rhombohedral Al7 As3 P4 (R3m, rhombohedral), neutral As vacancy (V_As) (site 2 of 3), 42-atom simulation cell, with respect to the elemental phases by PBE+D3(BJ) (remark: doubtful: it includes the strain energy of another functional's geometry) => defect formation energy 4.03 eV
NiSi, (001) film, about 11 Å thick by PBE => electronic density of states near the Fermi level (within about 0.2 eV) 0.416 states/eV per atom
pyrite-type RuSe2 (001), 11.9 Å slab by LDA => theoretical band-gap energy 0.44 eV [experimental value: bulk RuSe2 (pyrite, Pa-3): optical gap = 1.0 eV (polycrystal)]
tetragonal Sn (I4_1/amd, tetragonal) by GFN1-xTB (tight binding) => average volume per atom 34.4 Å3/atom [experimental value: Sn (I4/mmm): volume = 29.51 Å³/atom (diffraction)]
GeSb2STe3 (R3m), neutral Ge vacancy, 28-atom cell, from the pure elements by r2SCAN (remark: doubtful: it includes the strain energy of another functional's geometry) => defect formation energy 0.95 eV
tetragonal La1 Sb1 Te1 (100) (P4/nmm, tetragonal), 10.9 Å slab by optB88-vdW => work function Φ 4.56 eV
cubic Ag3 Li1 (Fm-3m, cubic) by PET-OMAD-S (machine-learned potential) => ω_max(Γ) of the simulation cell 321.4 cm^-1
tetragonal ordered Mo0.5W0.5O3 (P4/mmm, tetragonal) by PBE => theoretical widest gap in the density of states around E_F 0.243 eV, theoretical gap between the highest occupied and lowest unoccupied levels 0.243 eV
cubic Ba1 Ga3 Na1 P4 (P-43m, cubic) by PBE (remark: doubtful) => electronic density of states near the Fermi level (within about 0.4 eV) 0.156 states/eV per atom
monoclinic Mo1 P3 Ta1 W1 (Cm, monoclinic) by PET-OMAD-S (machine-learned potential) => G_H 115.5 GPa, Hill Young's modulus E_H 294.4 GPa, ν (Hill average) 0.275
tetragonal ordered Hf0.8Ti0.2N (I4/mmm, tetragonal) by PBEsol => lattice parameter a 3.151 Å, c-axis lattice parameter 22.28 Å
hexagonal S2 W1 (P6_3/mmc, hexagonal), two-dimensional (2D) nanosheet, 5 ML by PBE+D3(BJ) => theoretical minimum vertical band gap 1.849 eV [experimental value: S2 W1 (P63/mmc): smallest direct gap = 1.97 eV (roughly, as the A exciton's energy, at an unstated temperature, by spectroscopic ellipsometry, on exfoliated multilayer flakes)]